Benchmark for BiNbO4 (P-1)

Volume: expt.: 13.55 Å³/atom (diffraction) | calculated: MACE-MPA-0+D3(BJ) (machine-learned potential) 13.77 Å³/atom; r2SCAN+rVV10 13.52 Å³/atom; DFT-PBEsol 13.48 Å³/atom; PET-OMat-S (machine-learned potential) 14.22 Å³/atom; DFT-HSE06 13.8 Å³/atom; DFT-r2SCAN 13.75 Å³/atom; SevenNet-l3i5+D3(BJ) (machine-learned potential) 13.76 Å³/atom
Band gap: expt.: 3.36 eV (powder, diffuse reflectance) | calculated: DFT (LDA) 2.59 eV; DD-RSH-CAM with spin-orbit coupling 4.29 eV; N12 2.70 eV; HSE06@PBE 4.24 eV; G0W0 with spin-orbit coupling 4.01 eV; AM05 2.59 eV; DFT-PBEsol 2.52 eV; TPSS 2.73 eV; DFT-r2SCAN 3.05 eV; GW (G₀W₀@r2SCAN) 4.15 eV; r2SCAN+rVV10 2.95 eV; DFT-PBE 2.53 eV; MS-PBEl 2.84 eV; DFT-HSE06 3.85 eV
Highest zone-center phonon (calculated without LO-TO splitting): expt.: 900 cm⁻¹ (powder, Raman scattering at room temperature) | calculated: DFT-r2SCAN 885 cm⁻¹; DFT-PBEsol 862.5 cm⁻¹